| Formula | Space group | System | Method | Remark | Result | experiment |
|---|---|---|---|---|---|---|
| paraelectric LiNbO3 | - | - | DFT (PBEsol) | - | calculated smallest direct gap 2.646 eV | LiNbO3 (R3c): smallest direct gap 4.12 eV (optical absorption) |
| K2TaNbO6 | Fm-3m | - | MACE-MPA-0 (machine-learned potential) | - | VRH shear modulus G 107.3 GPa; Hill-averaged Young's modulus 265.1 GPa; stiffness matrix element C11 356.8 GPa; stiffness matrix element C12 71.83 GPa; stiffness matrix element C44 88.66 GPa; Poisson's ratio (Voigt–Reuss–Hill average) 0.235 | - |
| 2H-SiC | - | -3% strain along [1-100], no Poisson relaxation | DFT (PBE) | - | calculated band-gap energy 1.99 eV | unstrained SiC (2H, P63mc): band gap 3.3 eV (indirect) |
| Sn2Si | Imma | [010] axis strained uniaxially by +0.5% | r2SCAN meta-GGA | - | average DOS within approximately ±0.2 eV of the Fermi level 0.057 states/eV per atom; strain-induced change in total energy 0.208 meV per atom; stress along the uniaxial loading direction (positive for tension) 0.451 GPa | - |
| ordered Zr0.5Ti0.5N | R-3m | - | PET-OMat-S (machine-learned potential) | - | formation energy -1.75 eV/atom | - |
| Ga3P2As | I-4m2 | - | PET-OMat-S (machine-learned potential) | - | V/N 21.8 Å^3/atom | - |
| α-quartz SiO2 | - | - | PET-MAD-S 1.6 (machine-learned potential) | - | V/N 12.7 Å^3/atom | volume 12.54 Å³/atom (diffraction) |
| S | Pm-3m | [111] axis strained uniaxially by +1.5% | AM05 | doubtful: the k-mesh, or the interpolation on it, may be too coarse | strain-induced change in total energy -0.619 meV per atom; stress along the uniaxial loading direction (positive for tension) -0.067 GPa | - |